Simulation summary

Formula & Symmetry & System & Method & Remark & Result & lab value \\
\hline
Hg2GeS4 & I-42m & - & DFT (r2SCAN) & - & mean atomic volume 25.5 Å³ per atom & - \\
1T-TaS2 & P-3m1, #164 & - & r²SCAN+rVV10 & - & mean atomic volume 19.5 Å³ per atom & TaS2 (Fmm2): volume = 35.06 Å³/atom (diffraction) \\
VNbCu2O6 & R3, #146 & [0001] axis strained uniaxially by -3% & EV93 & doubtful & harmonic mean of the directional hole effective masses 3.147 m_e & - \\
ordered Sc3Al0.5Ga0.5O & Fmmm, #69 & - & r²SCAN+SOC & - & N(E) within ~0.2 eV of EF 0.527 states/eV per atom & - \\
L12 TaRh3 & Pm-3m & - & WC & - & mean atomic volume 14.4 Å³ per atom & volume = 14.38 Å³/atom (diffraction) \\
Fe2MgSr3O9 & P-3m1, #164 & (0001) in-plane biaxial strain of -4.5%, no out-of-plane cell relaxation & SOGGA11 & - & net magnetization 0.00 Bohr magnetons per atom & - \\
RhCo5Ni4 & P3m1 & - & DFT (PBEsol) & - & lattice constant a 2.499 Å; lattice parameter c 20.00 Å; mass density 9.709 g/cm³; avg. NN distance rNN 2.435 Å; minimum first-shell distance around Ni 2.429 Å; first-shell Ni bond distance (max.) 2.586 Å & - \\
IrCsF6 & R-3m, #166 & [0001] axis strained uniaxially by +0.75% & vdW-DF-C09 & - & spin polarisation near the Fermi level -100 %; maximum local spin moment 1.167 Bohr magnetons & - \\
AuMn4C2As & P-6m2, #187 & - & vdW-DF-cx & - & ΔHf -0.08 eV/atom & - \\
NiNbSi & Imma, #74 & - & BEEF-vdW & - & calculated band gap 0.00 eV & - \\
Sr4Sn3Si & Pmm2 & - & DFT (r2SCAN) & - & mean atomic volume 33.2 Å³ per atom & - \\
Pt4Ru4Mo4W3Ta & Immm, #71 & (001) in-plane biaxial strain of -4.5%, no out-of-plane cell relaxation & PET-OMat-S (machine-learned potential) & - & strain energy 136.5 meV atom⁻¹; mean in-plane stress σ∥ (positive = tensile) -35.99 GPa & - \\
Mg2ScTaO6 & R3 & - & hybrid DFT (HSE06) & - & electron effective mass m* 1.73 m_e & - \\
AlCuRu & Imma, #74 & [001] axis strained uniaxially by +0.5% & DFT (r2SCAN) & - & net magnetization 0.31 Bohr magnetons per atom & - \\
L12 Pt3Fe & Pm-3m, #221 & [111] axis strained by +1.6%, remaining dimensions unchanged & MEAM (force field) & not the ground state & strain energy 4.124 meV atom⁻¹; uniaxial tensile stress (negative in compression) 5.668 GPa & - \\
ordered BeS0.2Te0.8 & Imm2, #44 & - & DFT (PBEsol) & without LO-TO splitting & top zone-centre optical mode 552 cm-1 & - \\
ScCoBC & Pm & Pm order with 33% unlike pairs & MACE-MPA-0 (machine-learned potential) & - & ΔHf -0.36 eV/atom & - \\
TlSrO6I & P312, #149 & [1-100] axis strained by -3%, remaining dimensions unchanged & DD-r²SCANH & - & calculated lowest direct bandgap 4.853 eV & - \\
Al7NiCu2Ru4 & C2/m, #12 & - & PET-OMat-S (machine-learned potential) & without LO-TO splitting & top zone-centre optical mode 370 cm-1 & - \\
orthorhombic perovskite MoSrO3 & Imma, #74 & shear strain of +4.5% between the [100] and [001] directions & r²SCAN+SOC & doubtful & N(E) within ~0.2 eV of EF 0.414 states/eV per atom & - \\
C2H3P & Cmc21, #36 & at p = 4.5 GPa & vdW-DF-C09 & without LO-TO splitting & top zone-centre optical mode 2875 cm-1 & - \\
TaMoSeTe3 & P3m1, #156 & - & rVV10 & - & mean atomic volume 26.1 Å³ per atom & - \\
Pb2SnTeO4Br2 & Amm2, #38 & -2.4% (100) biaxial strain & DFT (r2SCAN) & - & electron effective mass m* 0.33 m_e & - \\
Ni7Mo2 & C2/m, #12 & - & DFT (LDA) & doubtful: it includes the strain energy of another functional's geometry & ΔHf -0.04 eV/atom & - \\